- tungsten silicide (W2Si5) [I4/mmm], ISPIN = 1: r²SCAN ΔEf -0.09 eV atom⁻¹
- Cu2HfO3 [P-1]: r²SCAN ΔEf -2.06 eV atom⁻¹
- promethium sulfide (PmS2) [P2_1/c]: r²SCAN ΔEf -2.04 eV atom⁻¹
- Ge3MoN4 [Pnc2]: r²SCAN ΔEf -0.24 eV atom⁻¹
- Sc2GeSe5 [P-1]: r2SCAN+rVV10 ΔEf -1.33 eV atom⁻¹
- iron aluminum antimonide (FeAlSb) [P3m1]: r2SCAN+rVV10 ΔEf -0.13 eV atom⁻¹
- magnesium beryllium sulfide (MgBeS2) [P4_12_12]: r2SCAN+rVV10 ΔEf -1.36 eV atom⁻¹
- Nb2V5MnSiB4 [Imm2], no spin: r²SCAN ΔEf -0.54 eV atom⁻¹
- manganese palladium sulfide (Mn2Pd3S6) [P-3m1]: r²SCAN ΔEf -0.60 eV atom⁻¹
- Au5SbS4 [Pbcm]: r2SCAN+rVV10 ΔEf -0.08 eV atom⁻¹
- yttrium manganese indium oxide (YMnInO5) [P4/nmm]: r2SCAN+U ΔEf -2.31 eV atom⁻¹
- Ag2Th2N2TeSe [P4/nmm]: r²SCAN ΔEf -1.39 eV atom⁻¹
- Cu5TeS4 [Pc]: r²SCAN ΔEf -0.24 eV atom⁻¹
- indium aluminum oxide (In5AlO4) [P-3m1]: r²SCAN ΔEf -1.57 eV atom⁻¹
- sodium gallium chromium oxide (NaGaCr2O4) [P-3m1]: r2SCAN+U ΔEf -2.05 eV atom⁻¹
- Sr2YCoO5 [Cc]: r2SCAN+U ΔEf -2.82 eV atom⁻¹
- hafnium titanium nitride (HfTi2N4) [Pnma]: r²SCAN ΔEf -1.71 eV atom⁻¹
- Sn2VO3(BO3) [P2_1]: r2SCAN+rVV10 ΔEf -2.12 eV atom⁻¹
- magnesium boride (Mg7B) [Cmcm]: r²SCAN ΔEf 0.04 eV atom⁻¹
- thallium orthosilicate [P4_2/n]: r²SCAN ΔEf -1.48 eV atom⁻¹
- tin selenide [R3m], ISPIN = 1: r2SCAN+rVV10 ΔEf -0.44 eV atom⁻¹ [expt.: SnSe (Pnma): formation enthalpy = -21.5 kcal/mol (298 K)]
- berlinite (aluminum phosphate) [P3_221]: r2SCAN+rVV10 ΔEf -2.89 eV atom⁻¹ [expt.: formation enthalpy = -1733 kJ/mol, or -2.9936 eV/atom (hexagonal, 298 K)]
- copper tungsten oxide (CuWO3) [P-62m]: r²SCAN ΔEf -1.59 eV atom⁻¹
- Ba3Ca2O5 [R-3m]: r²SCAN ΔEf -2.85 eV atom⁻¹
- Zn3In2O4 [P-3m1], no spin: r²SCAN ΔEf -1.37 eV atom⁻¹
- yttrium zirconium iridium oxide (YZrIrO6) [P2_1/c]: HSE06 ΔEf -2.46 eV atom⁻¹
- yttrium dititanate [C2/m]: r²SCAN ΔEf -3.61 eV atom⁻¹ [expt.: Y2Ti2O7 (Fd-3m): formation enthalpy = -3870 kJ/mol (powder, 298.15 K, oxide melt solution calorimetry)]
- V2MoSe6 [P63/mmc]: r2SCAN+rVV10 ΔEf -0.82 eV atom⁻¹
- Ge3As2Se3 [P2_1]: r2SCAN+rVV10 ΔEf -0.20 eV atom⁻¹
- copper molybdenum sulfide (CuMoS2) [P2_1/m]: r2SCAN+rVV10 ΔEf -0.67 eV atom⁻¹
- vanadium phosphorus trisulfide [Pnnm]: r2SCAN+rVV10 ΔEf -0.70 eV atom⁻¹
- platinum titanium oxide (PtTiO4) [P-31m], ISPIN = 1: r2SCAN+U ΔEf -1.92 eV atom⁻¹